Calculated properties

Li2MgMn3O8 (R-3m, no. 166), ε_[0001] = +1.2%, uniaxial; r2SCAN meta-GGA; net magnetic moment μ 0.64 Bohr magnetons per atom [lab value: Li2MgMn3O8 (P4332): net moment 0.643 μB/atom (roughly, at 1.8 K, by magnetisation measurements, on a polycrystal)]
AgCo (P3m1, no. 156), -1% equibiaxial strain in (0001); DFT (PBEsol); net magnetic moment μ 0.84 Bohr magnetons per atom
Mg3Ni2O6 (R-3c, no. 167); PBE+U; net magnetic moment μ 0.18 Bohr magnetons per atom
MnMoN2 (P-6m2, no. 187), at 3 GPa; DFT (PBEsol); net magnetic moment μ 0.00 Bohr magnetons per atom
CN2Nb2V (P-3m1, no. 164); DFT (PBEsol); net magnetic moment μ 0.00 Bohr magnetons per atom
CrC (chromium monocarbide) (P-6m2, no. 187), lattice fixed to that of WC; DFT (PBEsol); net magnetic moment μ 0.00 Bohr magnetons per atom
Co4Pd3Ni (Amm2), -2% biaxial strain in the (001) plane; WC; net magnetic moment μ 1.09 Bohr magnetons per atom
Ba2O6SbV (P4/mmm, no. 123), alternating spin-up and spin-down (110) planes; DFT (PBE); net magnetic moment μ 0.00 Bohr magnetons per atom